Simulation summary

At the r2SCAN meta-GGA level, Ba2CaO2F2 (I4/mmm, No. 139) shows a V/N of 19.0 Å3/atom.
At the r2SCAN+rVV10 level, KAl5O2N4 (I-4m2, No. 119) shows a V/N of 11.2 Å3/atom.
According to r2SCAN meta-GGA, FeCo3 (Pm-3m) has a V/N of 11.1 Å3/atom.
At the r2SCAN+rVV10 level, Mg15ZnO16 (Im-3m) shows a V/N of 9.3 Å3/atom.
According to r2SCAN meta-GGA, Ta3V14S32 (P3m1) has a V/N of 18.6 Å3/atom.
According to r2SCAN+rVV10, Ni2Mn2Th5N9 (I4/mmm, No. 139) has a V/N of 13.8 Å3/atom.
According to r2SCAN+rVV10, Cs2Sn2S3 (C2/c, No. 15) has a V/N of 37.1 Å3/atom.
At the HSE06 hybrid DFT level, CaMg2P2 (P-3m1, No. 164) shows a V/N of 21.5 Å3/atom.
At the r2SCAN meta-GGA level, LiCaLaWO6 (Pc, No. 7) shows a V/N of 12.2 Å3/atom.
According to r2SCAN meta-GGA, Li7Ta11N16 (P2/m, No. 10) has a V/N of 9.8 Å3/atom.
At the r2SCAN meta-GGA level, Sr2Ru2O7 (Fd-3m, No. 227) shows a V/N of 12.9 Å3/atom.
At the r2SCAN meta-GGA level, Hf2ZrC2F2 (R-3m, No. 166) shows a V/N of 13.1 Å3/atom.
When Sn2(BF4)F3 (P21/c) is measured, the volume is 16.80 Å³/atom (diffraction). At the r2SCAN meta-GGA level, Sn2(BF4)F3 (Pnma, No. 62) shows a V/N of 16.1 Å3/atom.
At the r2SCAN meta-GGA level, AlSiCN (P3m1) shows a V/N of 10.4 Å3/atom.
According to r2SCAN meta-GGA, ZrZnGa2 (P42/mmc) has a V/N of 16.5 Å3/atom.
At the r2SCAN meta-GGA level, AgInGeS4 (Pna2_1, No. 33) shows a V/N of 24.2 Å3/atom.